Task: estimate the r²SCAN result for V12W3Mo (space group P4/mmm).
Answer: ħω_p 6.34 eV, RMS Fermi velocity 4.22 ×10⁵ m/s, ρ·λ 5.77 ×10⁻¹⁶ Ω m², minimum plasma energy ħω_p 5.90 eV, ωp,max 6.55 eV and ρλ product along the best axis 5.37 ×10⁻¹⁶ Ω m²

Task: estimate the r²SCAN result for Ru3SiY2 (space group R-3m).
Answer: ħω_p 2.48 eV, RMS Fermi velocity 2.26 ×10⁵ m/s, ρ·λ 19.3 ×10⁻¹⁶ Ω m², minimum plasma energy ħω_p 2.22 eV, ωp,max 2.60 eV and ρλ product along the best axis 17.4 ×10⁻¹⁶ Ω m²

Q: What does r²SCAN give for AgPt2V (space group P4/mmm)?
A: The ħω_p is 5.06 eV, the RMS Fermi velocity is 4.57 ×10⁵ m/s, the ρ·λ is 9.51 ×10⁻¹⁶ Ω m², the minimum plasma energy ħω_p is 3.81 eV, the ωp,max is 5.59 eV and the ρλ product along the best axis is 8.03 ×10⁻¹⁶ Ω m².

Q: What does r²SCAN give for Al (space group R-3m)?
A: The ħω_p is 11.51 eV, the RMS Fermi velocity is 14.7 ×10⁵ m/s, the ρ·λ is 5.71 ×10⁻¹⁶ Ω m², the minimum plasma energy ħω_p is 11.21 eV, the ωp,max is 12.07 eV and the ρλ product along the best axis is 5.35 ×10⁻¹⁶ Ω m².
Experimentally, Al (Fm-3m) has a plasma energy of 12.3 eV (Drude fit to optical data) and a product of resistivity and mean free path of 7.6 10⁻¹⁶ Ω m² (single crystal, by Fuchs' model, residual resistivity against thickness).

Q: What does r²SCAN give for EuGe4LaPt2 (space group Amm2)?
A: The ħω_p is 3.20 eV, the RMS Fermi velocity is 3.91 ×10⁵ m/s, the ρ·λ is 21.2 ×10⁻¹⁶ Ω m², the minimum plasma energy ħω_p is 2.00 eV, the ωp,max is 3.78 eV and the ρλ product along the best axis is 15.8 ×10⁻¹⁶ Ω m².

Task: estimate the r²SCAN result for CaP3Rh6Si (space group P-6m2).
Answer: ħω_p 3.00 eV, RMS Fermi velocity 3.32 ×10⁵ m/s, ρ·λ 19.7 ×10⁻¹⁶ Ω m², minimum plasma energy ħω_p 2.70 eV, ωp,max 3.14 eV and ρλ product along the best axis 18.5 ×10⁻¹⁶ Ω m²

Q: What does r2SCAN+rVV10 give for CuMnSrTe3 (space group Cmcm)?
A: The ħω_p is 2.20 eV, the RMS Fermi velocity is 3.41 ×10⁵ m/s, the ρ·λ is 36.6 ×10⁻¹⁶ Ω m², the minimum plasma energy ħω_p is 1.78 eV, the ωp,max is 2.39 eV and the ρλ product along the best axis is 31.1 ×10⁻¹⁶ Ω m².

Task: estimate the r²SCAN result for LaYInAl (space group P4mm).
Answer: ħω_p 3.58 eV, RMS Fermi velocity 5.06 ×10⁵ m/s, ρ·λ 22.0 ×10⁻¹⁶ Ω m², minimum plasma energy ħω_p 3.18 eV, ωp,max 3.76 eV and ρλ product along the best axis 20.4 ×10⁻¹⁶ Ω m²

Task: estimate the r²SCAN result for Al5CuMo2 (space group P4/mmm).
Answer: ħω_p 1.96 eV, RMS Fermi velocity 4.69 ×10⁵ m/s, ρ·λ 62.2 ×10⁻¹⁶ Ω m², minimum plasma energy ħω_p 1.68 eV, ωp,max 2.42 eV and ρλ product along the best axis 40.9 ×10⁻¹⁶ Ω m²

Task: estimate the r²SCAN result for Co3Sc2Si4 (space group Cmce).
Answer: ħω_p 3.02 eV, RMS Fermi velocity 3.18 ×10⁵ m/s, ρ·λ 19.2 ×10⁻¹⁶ Ω m², minimum plasma energy ħω_p 2.66 eV, ωp,max 3.42 eV and ρλ product along the best axis 15.6 ×10⁻¹⁶ Ω m²

Task: estimate the r2SCAN+U result for NiO3Pr perovskite (space group Pnma).
Answer: ħω_p 2.76 eV, RMS Fermi velocity 5.12 ×10⁵ m/s, ρ·λ 35.5 ×10⁻¹⁶ Ω m², minimum plasma energy ħω_p 2.68 eV, ωp,max 2.84 eV and ρλ product along the best axis 34.1 ×10⁻¹⁶ Ω m²

Task: estimate the r²SCAN result for CrP4 (space group Cc).
Answer: ħω_p 1.82 eV, RMS Fermi velocity 2.72 ×10⁵ m/s, ρ·λ 47.4 ×10⁻¹⁶ Ω m², minimum plasma energy ħω_p 0.74 eV, ωp,max 2.40 eV and ρλ product along the best axis 29.2 ×10⁻¹⁶ Ω m²

Q: What does r²SCAN give for Ba2Au3Sn (space group Imm2)?
A: The ħω_p is 2.79 eV, the RMS Fermi velocity is 4.35 ×10⁵ m/s, the ρ·λ is 29.9 ×10⁻¹⁶ Ω m², the minimum plasma energy ħω_p is 2.28 eV, the ωp,max is 3.47 eV and the ρλ product along the best axis is 19.2 ×10⁻¹⁶ Ω m².

Q: What does r²SCAN give for AlMgPt6 (space group P4/mmm)?
A: The ħω_p is 5.60 eV, the RMS Fermi velocity is 4.95 ×10⁵ m/s, the ρ·λ is 8.52 ×10⁻¹⁶ Ω m², the minimum plasma energy ħω_p is 5.49 eV, the ωp,max is 5.66 eV and the ρλ product along the best axis is 8.29 ×10⁻¹⁶ Ω m².

Q: What does r²SCAN give for AuTiV2 (space group Ama2)?
A: The ħω_p is 2.31 eV, the RMS Fermi velocity is 1.97 ×10⁵ m/s, the ρ·λ is 19.7 ×10⁻¹⁶ Ω m², the minimum plasma energy ħω_p is 2.18 eV, the ωp,max is 2.48 eV and the ρλ product along the best axis is 17.5 ×10⁻¹⁶ Ω m².

Q: What does r²SCAN give for CuZn11Zr (space group C2/m)?
A: The ħω_p is 4.91 eV, the RMS Fermi velocity is 8.52 ×10⁵ m/s, the ρ·λ is 18.6 ×10⁻¹⁶ Ω m², the minimum plasma energy ħω_p is 4.07 eV, the ωp,max is 6.22 eV and the ρλ product along the best axis is 11.5 ×10⁻¹⁶ Ω m².

Task: estimate the r²SCAN result for Ga12InY4 (space group Im-3m).
Answer: ħω_p 4.49 eV, RMS Fermi velocity 5.67 ×10⁵ m/s and ρ·λ 16.2 ×10⁻¹⁶ Ω m²

Task: estimate the r²SCAN result for Al2Y3 (space group P4/mbm).
Answer: ħω_p 2.32 eV, RMS Fermi velocity 2.68 ×10⁵ m/s, ρ·λ 26.5 ×10⁻¹⁶ Ω m², minimum plasma energy ħω_p 2.11 eV, ωp,max 2.69 eV and ρλ product along the best axis 18.9 ×10⁻¹⁶ Ω m²

Q: What does r²SCAN give for CeIn2Pd (space group Cmcm)?
A: The ħω_p is 3.16 eV, the RMS Fermi velocity is 3.62 ×10⁵ m/s, the ρ·λ is 19.5 ×10⁻¹⁶ Ω m², the minimum plasma energy ħω_p is 3.03 eV, the ωp,max is 3.35 eV and the ρλ product along the best axis is 18.1 ×10⁻¹⁶ Ω m².

Task: estimate the r²SCAN result for Au6Ca2Y (space group C2/m).
Answer: ħω_p 3.84 eV, RMS Fermi velocity 5.88 ×10⁵ m/s, ρ·λ 20.8 ×10⁻¹⁶ Ω m², minimum plasma energy ħω_p 3.31 eV, ωp,max 4.50 eV and ρλ product along the best axis 15.2 ×10⁻¹⁶ Ω m²

Q: What does r2SCAN+rVV10 give for BiSn4Te3 (space group I4/mmm)?
A: The ħω_p is 3.98 eV, the RMS Fermi velocity is 6.46 ×10⁵ m/s, the ρ·λ is 22.2 ×10⁻¹⁶ Ω m², the minimum plasma energy ħω_p is 3.26 eV, the ωp,max is 4.30 eV and the ρλ product along the best axis is 18.9 ×10⁻¹⁶ Ω m².

Q: What does r²SCAN give for C2InSiZr4 (space group P-6m2)?
A: The ħω_p is 3.64 eV, the RMS Fermi velocity is 5.10 ×10⁵ m/s, the ρ·λ is 19.6 ×10⁻¹⁶ Ω m², the minimum plasma energy ħω_p is 2.77 eV, the ωp,max is 4.00 eV and the ρλ product along the best axis is 16.8 ×10⁻¹⁶ Ω m².

Task: estimate the r²SCAN result for TaPd4Au3 (space group C2/m).
Answer: ħω_p 3.72 eV, RMS Fermi velocity 4.13 ×10⁵ m/s, ρ·λ 15.9 ×10⁻¹⁶ Ω m², minimum plasma energy ħω_p 3.12 eV, ωp,max 4.34 eV and ρλ product along the best axis 12.1 ×10⁻¹⁶ Ω m²

Q: What does r²SCAN give for HfZnZr6 (space group Pm-3)?
A: The ħω_p is 3.08 eV, the RMS Fermi velocity is 2.42 ×10⁵ m/s and the ρ·λ is 13.4 ×10⁻¹⁶ Ω m².